Computed values

AlBN<sub>2</sub> (P-6m2); PBE+D3(BJ); lattice parameter along the a axis 2.867 Å; unit cell dimension c 6.851 Å; D<sub>calc</sub> 2.241 g/cm^3; mean nearest-neighbour (NN) spacing 1.655 Å
BaV<sub>2</sub>Ta<sub>2</sub>O<sub>9</sub> (Cmc2<sub>1</sub>); PBE+U; lattice parameter along the a axis 25.14 Å; unit cell dimension b 5.657 Å; unit cell dimension c 5.565 Å
Ta<sub>2</sub>NbSi<sub>6</sub> (C222), +2.4% uniaxial strain along [010]; GGA-PBEsol; lattice parameter along the a axis 4.748 Å; unit cell dimension b 8.462 Å; unit cell dimension c 6.544 Å; D<sub>calc</sub> 7.875 g/cm^3; mean nearest-neighbour (NN) spacing 2.569 Å; shortest Ta–neighbor distance in the first coordination shell 2.608 Å
CsAu3S2 (P-3m1); GGA-PBEsol; lattice parameter along the a axis 6.111 Å; unit cell dimension c 5.293 Å; D<sub>calc</sub> 7.642 g/cm^3; mean nearest-neighbour (NN) spacing 2.551 Å; vs expt.: a = 6.192 Å (single crystal, single-crystal diffraction)